{"compound": "Ga6AlScO12", "space_group": "P1", "system": "biaxially strained by +0.75% in the (001) plane", "method": "DFT-PBE", "cell length a [Å]": 6.256, "b-axis length [Å]": 6.435, "lattice constant c [Å]": 6.681, "density ρ [g cm⁻³]": 5.059, "nearest-neighbor distance averaged over all atoms [Å]": 1.885, "shortest Ga nearest-neighbour distance [Å]": 1.860}
{"compound": "Ga4Na", "space_group": "I4/mmm", "method": "DFT-PBEsol", "cell length a [Å]": 4.201, "density ρ [g cm⁻³]": 5.050, "nearest-neighbor distance averaged over all atoms [Å]": 2.687, "shortest Na nearest-neighbour distance [Å]": 3.220, "experimental value": "a = 4.226, c = 11.263 Å"}
{"compound": "B11 CuTi", "method": "DFT-PBE", "cell length a [Å]": 3.127, "lattice constant c [Å]": 5.925, "density ρ [g cm⁻³]": 6.388, "nearest-neighbor distance averaged over all atoms [Å]": 2.609, "experimental value": "a = 3.118, c = 5.921 Å (θ-CuTi); CuTi (amorphous): density 6.25 g/cm³"}
{"compound": "YRbOTe", "space_group": "Pmm2", "method": "DFT-PBEsol", "cell length a [Å]": 3.880, "b-axis length [Å]": 5.334, "lattice constant c [Å]": 6.303, "density ρ [g cm⁻³]": 4.048, "nearest-neighbor distance averaged over all atoms [Å]": 2.537, "shortest Y nearest-neighbour distance [Å]": 2.139}
{"compound": "HfO2", "space_group": "P42/nmc", "system": "biaxially strained by -2.4% in the (001) plane", "method": "DFT-PBEsol", "cell length a [Å]": 3.485, "lattice constant c [Å]": 5.204, "density ρ [g cm⁻³]": 11.06, "nearest-neighbor distance averaged over all atoms [Å]": 2.051, "shortest O nearest-neighbour distance [Å]": 2.051, "longest O–X distance (X = first-shell neighbor) [Å]": 2.602, "experimental value": "unstrained HfO2 (tetragonal, P42/nmc): density 10 g/cm³"}
{"compound": "chalcopyrite GaAgS2", "system": "initial space group I-42d", "method": "DFT-PBEsol", "cell length a [Å]": 5.650, "lattice constant c [Å]": 10.49, "density ρ [g cm⁻³]": 4.795, "nearest-neighbor distance averaged over all atoms [Å]": 2.341, "shortest Ag nearest-neighbor distance [Å]": 2.500, "experimental value": "a = 5.755 Å, density 4.72 g/cm³ (chalcopyrite, X-ray)"}
{"compound": "ordered Mg0.75Zn0.25O", "space_group": "Pm-3m", "method": "DFT-PBE", "cell length a [Å]": 4.273, "density ρ [g cm⁻³]": 4.306, "nearest-neighbor distance averaged over all atoms [Å]": 2.136, "shortest Mg nearest-neighbour distance [Å]": 2.136, "longest Mg–X distance (X = first-shell neighbor) [Å]": 2.136}
{"compound": "ordered PbZr0.5Ti0.5O3", "space_group": "Pmm2", "system": "Pmm2 starting configuration", "method": "DFT-PBEsol", "cell length a [Å]": 4.012, "b-axis length [Å]": 7.941, "lattice constant c [Å]": 4.264, "density ρ [g cm⁻³]": 7.940, "nearest-neighbor distance averaged over all atoms [Å]": 2.036, "shortest Pb nearest-neighbor distance [Å]": 2.475}
{"compound": "beta-Sb2Te3", "space_group": "C2/m", "method": "PBE+D3(BJ)", "cell length a [Å]": 15.15, "b-axis length [Å]": 4.242, "lattice constant c [Å]": 9.629, "density ρ [g cm⁻³]": 6.745, "nearest-neighbor distance averaged over all atoms [Å]": 2.895, "cell angle beta (conventional cell) [deg]": 94.65, "experimental value": "Sb2Te3 (tetradymite structure, R-3m): density 6.51 g/cm³ (from X-ray cell)"}
{"compound": "Nb2TiVSi4", "space_group": "Pmm2", "system": "-1.2% uniaxial strain along [100]", "method": "DFT-PBEsol", "cell length a [Å]": 3.230, "b-axis length [Å]": 7.854, "lattice constant c [Å]": 4.622, "density ρ [g cm⁻³]": 5.622, "nearest-neighbor distance averaged over all atoms [Å]": 2.563, "shortest V nearest-neighbour distance [Å]": 2.514}
{"compound": "In2CdGeO6", "space_group": "P-6m2", "method": "DFT-r2SCAN", "cell length a [Å]": 3.494, "lattice constant c [Å]": 12.42, "density ρ [g cm⁻³]": 6.456, "nearest-neighbor distance averaged over all atoms [Å]": 1.991, "shortest Cd nearest-neighbour distance [Å]": 2.017, "longest Cd–X distance (X = first-shell neighbor) [Å]": 2.017}
{"compound": "Al2Ni3Mn", "space_group": "P4/mmm", "method": "DFT-PBEsol", "cell length a [Å]": 2.883, "lattice constant c [Å]": 8.483, "density ρ [g cm⁻³]": 6.712, "nearest-neighbor distance averaged over all atoms [Å]": 2.476}
{"compound": "MoTaTi2Si4", "space_group": "Pmm2", "system": "biaxially strained by -0.75% in the (001) plane", "method": "DFT-PBE", "cell length a [Å]": 3.009, "b-axis length [Å]": 8.073, "lattice constant c [Å]": 4.950, "density ρ [g cm⁻³]": 6.697, "nearest-neighbor distance averaged over all atoms [Å]": 2.609, "shortest Ta nearest-neighbour distance [Å]": 2.664}
{"compound": "TaFeS4", "space_group": "P-6m2", "system": "biaxially strained by -1.5% in the (0001) plane", "method": "PBE+D3(BJ)", "cell length a [Å]": 3.184, "lattice constant c [Å]": 11.54, "density ρ [g cm⁻³]": 5.986, "nearest-neighbor distance averaged over all atoms [Å]": 2.357, "shortest Ta nearest-neighbour distance [Å]": 2.442, "longest Ta–X distance (X = first-shell neighbor) [Å]": 2.442}
{"compound": "Ti2PbBaO6", "space_group": "Imm2", "system": "biaxially strained by -1% in the (001) plane", "method": "DFT-PBE", "cell length a [Å]": 5.695, "b-axis length [Å]": 7.789, "lattice constant c [Å]": 5.903, "density ρ [g cm⁻³]": 6.802, "nearest-neighbor distance averaged over all atoms [Å]": 2.015, "shortest Ti nearest-neighbour distance [Å]": 1.836}
{"compound": "ordered In0.75Ga0.25P", "space_group": "Amm2", "system": "biaxially strained by +1.5% in the (001) plane", "method": "DFT-PBEsol", "cell length a [Å]": 4.139, "b-axis length [Å]": 8.284, "lattice constant c [Å]": 11.36, "density ρ [g cm⁻³]": 4.587, "nearest-neighbor distance averaged over all atoms [Å]": 2.464, "shortest Ga nearest-neighbour distance [Å]": 2.400}
{"compound": "body-centered tetragonal ZnO", "system": "biaxially strained by +3% in the (001) plane", "method": "DFT-PBEsol", "cell length a [Å]": 5.693, "lattice constant c [Å]": 3.151, "density ρ [g cm⁻³]": 5.292, "nearest-neighbor distance averaged over all atoms [Å]": 1.958, "shortest Zn nearest-neighbour distance [Å]": 1.958, "longest Zn–X distance (X = first-shell neighbor) [Å]": 2.025, "experimental value": "unstrained ZnO (zincite, P63mc): density 5.606 g/cm³"}
{"compound": "KLaFeTaO6", "space_group": "F-43m", "method": "DFT-PBEsol", "cell length a [Å]": 7.903, "density ρ [g cm⁻³]": 6.872, "nearest-neighbor distance averaged over all atoms [Å]": 2.136}
{"compound": "NiK3F6", "space_group": "P-1", "method": "PBE+U", "cell length a [Å]": 6.056, "b-axis length [Å]": 6.177, "lattice constant c [Å]": 6.190}
{"compound": "InSc2N3", "space_group": "P-3m1", "system": "[0001] axis strained uniaxially by +2%", "method": "DFT-r2SCAN", "cell length a [Å]": 3.221, "lattice constant c [Å]": 7.977, "density ρ [g cm⁻³]": 5.717, "nearest-neighbor distance averaged over all atoms [Å]": 2.270, "shortest Sc nearest-neighbour distance [Å]": 2.253, "longest Sc–X distance (X = first-shell neighbor) [Å]": 2.280}
{"compound": "Sc3InAlN5", "space_group": "I4mm", "system": "+1% biaxial strain in the (110) plane", "method": "DFT-PBEsol", "cell length a [Å]": 3.156, "lattice constant c [Å]": 22.45, "density ρ [g cm⁻³]": 5.149, "nearest-neighbor distance averaged over all atoms [Å]": 2.132, "shortest N nearest-neighbour distance [Å]": 2.034, "longest N–X distance (X = first-shell neighbor) [Å]": 2.460}
{"compound": "In2Sc2YN5", "space_group": "R-3m", "method": "DFT-PBE", "cell length a [Å]": 3.331, "lattice constant c [Å]": 39.83, "density ρ [g cm⁻³]": 6.228, "nearest-neighbor distance averaged over all atoms [Å]": 2.324, "shortest N nearest-neighbour distance [Å]": 2.282, "longest N–X distance (X = first-shell neighbor) [Å]": 2.369}
{"compound": "BeNd3CrS7", "space_group": "P63", "method": "DFT-PBE", "cell length a [Å]": 9.889, "lattice constant c [Å]": 6.072}
{"compound": "Pt6FeMn", "space_group": "P4/mmm", "method": "DFT-PBEsol", "cell length a [Å]": 3.865, "lattice constant c [Å]": 7.746, "density ρ [g cm⁻³]": 18.38, "nearest-neighbor distance averaged over all atoms [Å]": 2.725, "shortest Mn nearest-neighbour distance [Å]": 2.733, "longest Mn–X distance (X = first-shell neighbor) [Å]": 2.750}
{"compound": "HfTiZr2O8", "space_group": "P-42m", "system": "+3% uniaxial strain along [001]", "method": "DFT-PBE", "cell length a [Å]": 5.058, "lattice constant c [Å]": 5.241, "density ρ [g cm⁻³]": 6.647, "nearest-neighbor distance averaged over all atoms [Å]": 2.006, "shortest O nearest-neighbour distance [Å]": 1.874, "mean strain normal to the load axis [%]": -0.838}
{"compound": "SnAl2O5", "space_group": "P-1", "system": "biaxially strained by +1.6% in the (001) plane", "method": "DFT-PBE", "cell length a [Å]": 5.923, "b-axis length [Å]": 7.688, "lattice constant c [Å]": 8.383, "density ρ [g cm⁻³]": 4.684, "nearest-neighbor distance averaged over all atoms [Å]": 1.905, "shortest O nearest-neighbour distance [Å]": 1.861}
{"compound": "BaPbZr2O6", "space_group": "Pmm2", "system": "+3% biaxial strain in the (001) plane", "method": "DFT-r2SCAN", "cell length a [Å]": 4.314, "b-axis length [Å]": 8.621, "lattice constant c [Å]": 4.143, "density ρ [g cm⁻³]": 6.713, "nearest-neighbor distance averaged over all atoms [Å]": 2.221, "shortest Ba nearest-neighbour distance [Å]": 2.945}
{"compound": "ordered Ga0.5In0.5Sb", "space_group": "P3m1", "system": "biaxially strained by -2% in the (0001) plane", "method": "DFT (LDA)", "cell length a [Å]": 4.321, "lattice constant c [Å]": 7.367, "density ρ [g cm⁻³]": 5.966, "nearest-neighbor distance averaged over all atoms [Å]": 2.653, "shortest Sb nearest-neighbour distance [Å]": 2.624, "longest Sb–X distance (X = first-shell neighbor) [Å]": 2.789}
{"compound": "wurtzite CuI", "method": "PBE+D3(BJ)", "cell length a [Å]": 4.228, "lattice constant c [Å]": 6.983, "density ρ [g cm⁻³]": 5.850, "nearest-neighbor distance averaged over all atoms [Å]": 2.594, "shortest Cu nearest-neighbor distance [Å]": 2.594, "experimental value": "a = 4.31 Å (hP4); CuI (marshite, F-43m): density 5.6 g/cm³ (given as specific gravity)"}
{"compound": "Cu2AgCo", "space_group": "C2/m", "system": "biaxially strained by +2% in the (001) plane", "method": "DFT-PBE", "cell length a [Å]": 8.839, "b-axis length [Å]": 2.679, "lattice constant c [Å]": 4.645, "density ρ [g cm⁻³]": 9.042, "nearest-neighbor distance averaged over all atoms [Å]": 2.595, "shortest Co nearest-neighbour distance [Å]": 2.585}
{"compound": "2H-SiC", "system": "[11-20] axis strained uniaxially by -1%", "method": "DFT-PBEsol", "cell length a [Å]": 3.075, "lattice constant c [Å]": 5.055, "density ρ [g cm⁻³]": 3.237, "nearest-neighbor distance averaged over all atoms [Å]": 1.877, "shortest C nearest-neighbour distance [Å]": 1.877, "longest C–X distance (X = first-shell neighbor) [Å]": 1.897, "experimental value": "unstrained SiC (2H (wurtzite), P63mc): a = 3.08, c = 5.05 Å; unstrained SiC (2H wurtzite, P63mc): density 3.2 g/cm³ (single crystal, X-ray density, X-ray diffraction)"}
{"compound": "K2S2O4ClF", "space_group": "Pm", "system": "[100] axis strained uniaxially by -1%", "method": "DFT-PBEsol", "cell length a [Å]": 4.906, "b-axis length [Å]": 5.570, "lattice constant c [Å]": 7.698, "density ρ [g cm⁻³]": 2.152, "nearest-neighbor distance averaged over all atoms [Å]": 1.893, "shortest Cl nearest-neighbour distance [Å]": 2.552}